## InS (#187)
r2SCAN+rVV10 results
remark: without LO-TO splitting
ω_max(Γ): 296 cm⁻¹
experiment: InS (Pnnm): highest zone-centre phonon 317.6 cm⁻¹ (single crystal, 300 K, Raman scattering)

## LaSnPt2 (#123)
GGA-PBE results
formation enthalpy: -0.7 eV atom⁻¹

## MgB2ZrO6 (#148), -2.25% biaxial strain in the (0001) plane
HSE06@PBE results
calculated band-gap energy: 6.5 eV

## Se (#12)
PBE+D3 results
avg. Fermi velocity v_F: 6.613 10⁵ m/s

## In3Ga2AlSb6 (#8)
PET-OMAD-S (machine-learned potential) results
wavenumber of the lowest-lying optical phonon at the Brillouin zone centre (negative if imaginary): 31.31 cm⁻¹

## TiCo2Hg (#225)
GGA-PBE results
volume per atom: 14 Å³ per atom

## orthorhombic Mo2C, +3% biaxial strain in the (001) plane, other dimensions held
GGA-PBE results
nearest-neighbor distance averaged over all atoms: 2.110 Å
distance from molybdenum to the closest atom in its first coordination shell: 2.110 Å
first-shell Mo bond distance (max.): 2.177 Å

## Tl3NbS2Se2 (#42), -3.6% biaxial strain in the (001) plane, other dimensions held
HSE06@PBE results
calculated smallest valence-to-conduction band gap at the same k-point: 1.895 eV

## ordered W0.5Mo0.5N (#156)
revPBE results
bulk modulus B: 275 GPa

## Nb2TiVO8 (#8), -0.8% biaxial strain in the (001) plane
GGA-PBEsol results
first-shell V bond distance (max.): 2.199 Å
out-of-plane strain ε_⊥ for the (001) orientation: 0.587 %

## ZrAs2 (#62), +1.5% biaxial strain in the (100) plane
GGA-PBEsol results
density of electronic states g(E) within roughly 0.4 eV on either side of the Fermi level: 0.207 states/eV per atom

## Y2CdSe4 (P3m1), at 1.5 GPa
GGA-PBE results
volume per atom: 33 Å³ per atom